Calculated properties

compound & symmetry & system & functional & remark & net moment [μB per atom] & lab value \\
\hline
cubic ZrTiCo$_{2}$ & Fm$\bar{3}$m & - & BEEF-vdW & - & 0.5 & - \\
B35 FeGe & - & uniaxially strained by +2.4% along [11$\bar{2}$0], zero transverse strain & r²SCAN & - & 1.1 & unstrained FeGe (cubic B20, P213): saturation moment per atom 0.5 μB \\
orthorhombic MnSO$_{4}$ & Cmcm & (001) in-plane biaxial strain of -3.6%, no out-of-plane cell relaxation & HSEsol & - & 0.8 & - \\
monoclinic Co$_{3}$Pt$_{2}$Cu & C2/m & biaxial ε$_{∥}$ = -0.75%, (001) plane & r²SCAN & - & 1.0 & - \\
Mn4FeIr3 & I4/mmm & - & optB88-vdW & - & 1.8 & - \\
cubic Sc$_{3}$CrN & Pm$\bar{3}$m & - & r²SCAN & not the ground state & 1.1 & - \\
Ti3Co3Ge2Si & P-62m & -3% uniaxial strain along [11-20] & GGA-PBEsol & - & 0.0 & - \\
rhombohedral RuGaCl$_{6}$ & R$\bar{3}$ & - & GGA-PBEsol & - & 0.1 & - \\
monoclinic Ti$_{2}$ZrMoS$_{8}$ & P2/m & - & HSE12 & - & 0.2 & - \\
tetragonal MnPt$_{3}$Ni$_{4}$ & P4/mmm & biaxial ε$_{∥}$ = +1%, (001) plane & r²SCAN & not the ground state & 1.0 & - \\
hexagonal Gd2O3 & P-3m1 & +0.5% biaxial strain in the (10-10) plane & optB86b-vdW+U+SOC & - & 2.8 & - \\
FePdS2 & P-6m2 & -3% uniaxial strain along [0001], other dimensions held & GGA-PBEsol & - & 0.0 & - \\
tetragonal ScNbMnFe & P4$_{2}$/mmc & - & LDA (VWN) & - & 0.0 & - \\
monoclinic BaLaNiSbO$_{6}$ & Cm & P = 8 GPa & mBJ & - & 0.2 & - \\
cubic MnPt$_{2}$Ga & Fm$\bar{3}$m & - & LDA+SOC & - & 1.0 & - \\
rhombohedral AuMnO$_{2}$ & R$\bar{3}$m & - & HSE & - & 1.0 & - \\
orthorhombic Fe$_{4}$Co$_{4}$PtNi & Amm2 & uniaxially strained by -4.5% along [001], zero transverse strain & GGA-PBEsol & - & 1.6 & - \\
TiVO3 & Pm-3m & - & HSE & not the ground state & 0.6 & - \\
cubic HfFe$_{4}$Pd & F$\bar{4}$3m & - & LDA & - & 1.0 & - \\
tetragonal TiMn$_{2}$In & P4/mmm & - & TM & doubtful & 0.8 & - \\
trigonal MnTiSb$_{2}$ & P$\bar{3}$m1 & all spins aligned parallel & HSE & - & 1.1 & - \\
Fe3Mn2Ni & C2/m & at 9 GPa & PBEsol+SOC & - & 0.1 & - \\
tetragonal Pr$_{2}$Zr$_{2}$O$_{5}$S$_{2}$ & I4/mmm & P = 2.5 GPa & HSE & - & 0.4 & - \\
Fe2CoCuB4 & Imm2 & -1.6% strain applied along the [100] axis & r²SCAN & - & 0.3 & - \\
VSn2S5Se & P3m1 & - & r²SCAN+SOC & - & 0.1 & - \\
triclinic C$_{10}$H$_{8}$Cl$_{2}$CuI$_{2}$N$_{2}$ & P$\bar{1}$ & +1% [100] uniaxial strain & r²SCAN+D3(BJ) & - & 0.0 & - \\
orthorhombic CrNi$_{3}$Al$_{2}$ & Cmmm & spiral order, spins rotating in 120° steps & GGA-PBEsol & - & 0.0 & - \\
KFeSe2 & C2/c & +1.5% biaxial strain in the (001) plane & GGA-PBEsol & - & 0.0 & - \\
rhombohedral Co$_{2}$AgCu & R$\bar{3}$m & ↑↑↓↓ spin order & r²SCAN & - & 0.0 & - \\
cubic CmPt$_{2}$ & Fd$\bar{3}$m & P = 3 GPa & r²SCAN & - & 2.3 & - \\
orthorhombic CrNiSi & Pnma & spiral order, spins rotating in 90° steps & r²SCAN & - & 0.0 & - \\
tetragonal TiCoCu & I4mm & - & r²SCAN-L & - & 0.2 & - \\